Computed values

Calculations on CsGaF₄ (No. 59) with r²SCAN yield a formation energy from the elements of -3.0 eV atom⁻¹. With r²SCAN, we obtain for Cs₂Na₃GdO₄ (No. 72) a calculated density of 4.48 g/cm3, an energy relative to the most stable decomposition products of 91 meV per atom and a cohesive energy of 3.83 eV atom⁻¹. Calculations on KSiBO4 (P-6) with r²SCAN yield a hole self-trapping energy of 1.20 eV and an ε_STH − ε_VBM of 2.82 eV. With r2SCAN+rVV10, we obtain for CsAlTe₂ (No. 15) a net magnetic moment μ of 0.0 μ_B/atom. With r2SCAN+rVV10, we obtain for GdSeCl (No. 59) a highest magnetic moment on any atom of 6.96 μB, a magnetic polarization J of 0.00 T and an energy change from FM to the most stable non-FM ordering of -4 meV per magnetic atom. With VASP (PBEsol with hybrid band edges), we obtain for WS₂:Nb (N_Nb = 10^20.56 cm⁻³, T_growth = 1050 °C, anion share = 0.8) a common logarithm of the number of holes per cubic centimeter of 20.56 and a supersaturation (μ − μ_sat) of 0.0666 eV. Calculations on uranyl sulfate (No. 2) with r2SCAN+rVV10 yield a volume per atom of 16 Å³ per atom. Measurements on UO2(SO4) (P21/c) find a volume of 15.08 Å³/atom (diffraction). Calculations on ZnTe:Na (N_Na = 10^16.55 cm⁻³, T_growth = 450 °C, anion share = 1) with VASP (PBEsol) yield a common logarithm of the number of holes per cubic centimeter of 17.80 and an acceptor level above the valence band maximum of 0.0447 eV. Calculations on the (331) surface plane of Ba₂PdAg (No. 225) with r²SCAN yield an E_surf of 0.5 J/m^2. Calculations on Li₃Mg₂SbTe₂ (No. 186) with HSE06 yield a calculated VBM–CBM gap of 2.5 eV. With PBE, we obtain for the (105) surface of Ir2BeB2 (I4/mmm) an E_surf of 2.5 J/m^2. With r²SCAN, we obtain for LaPt (No. 63) a volume per atom of 25 Å³ per atom. Calculations on ZrPd (No. 63) with r²SCAN yield a net magnetic moment μ of 0.0 μ_B/atom. With r2SCAN+D4, we obtain for GaAlTeSe (No. 69) a calculated lowest direct bandgap of 0.28 eV. With our DFT code (PBE), we obtain for Pd3Au/Pd(111) at −2% strain, 50 °C a d-band center relative to the Fermi level of -1.89 eV, a min. ΔE_ex with the 2nd layer of 0.43 eV, a ΔE for CO adsorption of -1.82 eV and a θ_CO of 0.50 ML. With r²SCAN, we obtain for RhSi (Pnma) a net magnetic moment μ of 0.0 μ_B/atom. Calculations on BaSrMgSi2 (Amm2) with r²SCAN yield a volume per atom of 28 Å³ per atom. With r²SCAN, we obtain for ZnB₂S₄ (No. 4) a calculated density of 3.22 g/cm3, an energy relative to the most stable decomposition products of 97 meV per atom and a cohesive energy of 4.20 eV atom⁻¹. With r²SCAN, we obtain for scandium aluminate (No. 148) a net magnetic moment μ of 0.0 μ_B/atom. Calculations on Na9Li19Si7O28 (P1) with r²SCAN yield a net magnetic moment μ of 0.0 μ_B/atom. With r2SCAN+U, we obtain for a neutral oxygen vacancy defect (Vac_O) in KCuMn₂O₆ (No. 162) a net moment change per monovacancy (ΔM_vac) of 2 μB. With r2SCAN+rVV10, we obtain for BaAlSi (No. 194) a formation energy from the elements of -0.5 eV atom⁻¹. Calculations on Si: the Si(001) surface with 2 As, 1 P and 1 H added, structure fc901d with r²SCAN yield a relative energy (starting structure = 0) of -0.80 eV. With r²SCAN, we obtain for the (111) surface of A15 Mo3Ge (Pm-3n) an E_surf of 2.9 J/m^2. Calculations on the (10-11) surface of BaAgAs (P63/mmc) with r²SCAN yield an E_surf of 0.7 J/m^2. Calculations on the (001) surface plane of BaRhGe (No. 62) with r²SCAN yield a workfunction of 2.1 eV. With HSE (32% exact exchange), we obtain for S in Al46B2N48 at +1% strain an energy above the strain-free binary end members of 70 meV per cation. Calculations on the (001) surface plane of PdPbBi₂ (No. 129) with learned potential, on a structure that it relaxed and DFT didn't yield a C adsorption energy from a machine-learned potential (structure relaxed with the same potential) of 5.12 eV, an energy of adsorption of CH₃ from a machine-learning force field (MLFF) at the MLFF-relaxed geometry of 0.89 eV and a MLP-predicted E_ad of C minus that of CH₃ on the MLP-relaxed structure of 4.24 eV. With r²SCAN, we obtain for ilmenite magnesium metastannate a formation energy from the elements of -2.3 eV atom⁻¹. Calculations on the (100) surface plane of ordered W₀.₂₅Mo₁.₇₅N₃ (No. 5) with r²SCAN yield an E_surf of 2.6 J/m^2. With r2SCAN+rVV10, we obtain for gallium oxide (No. 139) a formation energy from the elements of -1.8 eV atom⁻¹. Experimentally, Ga2O3 (β, monoclinic, C2/m) has a formation enthalpy of -1089.1 kJ/mol. With VASP (PBEsol with hybrid band edges), we obtain for GaAs:Be (N_Be = 10^19.4 cm⁻³, T_growth = 950 °C, anion share = 0.7) a common logarithm of the number of holes per cubic centimeter of 19.40, an acceptor level above the valence band maximum of 0.0202 eV, a decimal logarithm of the solubility in atoms per cubic centimetre of 20.56 and a supersaturation (μ − μ_sat) of -0.514 eV.